DFT results

Compound; Space group; Case; experiment; Theory; Remark; Result
Mn2CaSrO6; #123; -; -; GGA-PBEsol; not the ground state; "calculated density 5.225 g/cm³; mean NN distance 2.031 Å; a-axis length 5.314 Å; cell parameter along the c axis 3.754 Å; mean bond length between the Mn site and its 6 nearest neighbours 1.878 Å"
Sr2ZrHfO6; Amm2; started as Cm; -; GGA-PBEsol; -; "calculated density 6.410 g/cm³; mean NN distance 2.152 Å; a-axis length 8.225 Å; lattice constant b 5.812 Å; cell parameter along the c axis 5.863 Å; minimum pair distance r_min around Zr sites 2.025 Å"
LiAsF6; #148; -; a = 5.016, c = 13.028 Å (powder XRD); GGA-PBEsol; -; "calculated density 3.401 g/cm³; mean NN distance 1.793 Å; cell parameter along the c axis 13.14 Å; mean bond length between the As site and its 6 nearest neighbours 1.759 Å"
Sr2MgTeO6; #123; 67% unlike-species pairs, P4/mmm ordering; -; r²SCAN; -; "calculated density 5.528 g/cm³; mean NN distance 2.100 Å"
Ag3CuAu2Sn2; Pm; -; -; GGA-PBEsol; -; "calculated density 12.02 g/cm³; mean NN distance 2.833 Å; a-axis length 5.005 Å; lattice constant b 4.697 Å; cell parameter along the c axis 5.985 Å; ∠(a, c) of the conventional cell 90.34 °"
Sn2CdMgO4; #99; -; -; LDA; -; "calculated density 6.712 g/cm³; mean NN distance 2.142 Å; a-axis length 3.169 Å; cell parameter along the c axis 10.79 Å; mean bond length between the Sn site and its 6 nearest neighbours 2.530 Å"
HfSe2; #137; -; HfSe2 (P-3m1): density = 7.46 g/cm³; GGA-PBE; -; "calculated density 7.795 g/cm³; mean NN distance 2.671 Å; a-axis length 4.608 Å; cell parameter along the c axis 6.751 Å; mean bond length between the Se site and its 2 nearest neighbours 2.671 Å"
VMoNb2Se8; #6; -; -; GGA-PBEsol; doubtful; "calculated density 6.739 g/cm³; mean NN distance 2.492 Å; a-axis length 5.588 Å; lattice constant b 3.325 Å; cell parameter along the c axis 12.79 Å; ∠(a, c) of the conventional cell 90.27 °"
Hf2ZrGe2O10; R3m; -; -; GGA-PBEsol; -; "calculated density 8.296 g/cm³; mean NN distance 2.068 Å; a-axis length 3.536 Å; cell parameter along the c axis 41.79 Å; mean bond length between the Ge site and its 8 nearest neighbours 2.085 Å"
HgMg5; #10; -; -; GGA-PBEsol; -; "calculated density 4.105 g/cm³; mean NN distance 2.999 Å; a-axis length 5.333 Å; lattice constant b 3.213 Å; cell parameter along the c axis 15.22 Å; ∠(a, c) of the conventional cell 92.47 °"
NiAs-type TiS; -; -; density = 4.46 g/cm³, a = 3.299, c = 6.38 Å (NiAs type, 298 K); GGA-PBEsol; -; "calculated density 4.647 g/cm³; mean NN distance 2.449 Å; a-axis length 3.208 Å; cell parameter along the c axis 6.409 Å; minimum pair distance r_min around Ti sites 2.449 Å"
Mo2ReNbSe8; #44; -; -; PBE+D3(BJ); -; "calculated density 7.666 g/cm³; mean NN distance 2.528 Å; a-axis length 3.290 Å; lattice constant b 25.49 Å; cell parameter along the c axis 5.696 Å; mean bond length between the Re site and its 6 nearest neighbours 2.521 Å"
orthorhombic perovskite CrLaO3; -; -; density = 6.74 g/cm³ (perovskite), a = 5.513, b = 5.476, c = 7.759 Å (orthorhombic perovskite, 300 K, Pbnm setting, on the paper's own axes); GGA-PBE; not the ground state; "calculated density 6.589 g/cm³; mean NN distance 2.084 Å; a-axis length 5.558 Å; lattice constant b 7.829 Å; cell parameter along the c axis 5.535 Å; mean bond length between the La site and its 8 nearest neighbours 2.582 Å"
CuAl; Pm-3m; -; CuAl (η, C2/m): density = 5.31 g/cm³; GGA-PBE; -; "calculated density 5.596 g/cm³; mean NN distance 2.594 Å; a-axis length 2.995 Å; mean bond length between the Cu site and its 8 nearest neighbours 2.594 Å"
cubic La2O3; Ia-3; -; density = 5.898 g/cm³ (cubic), a = 11.4 Å (powder); GGA-PBEsol; -; "calculated density 6.030 g/cm³; mean NN distance 2.398 Å; a-axis length 11.28 Å; mean bond length between the La site and its 6 nearest neighbours 2.425 Å"
Ge2SeTe; #166; -; -; GGA-PBE; -; "calculated density 5.908 g/cm³; mean NN distance 2.884 Å; a-axis length 4.124 Å; cell parameter along the c axis 20.15 Å; mean bond length between the Ge site and its 6 nearest neighbours 2.915 Å"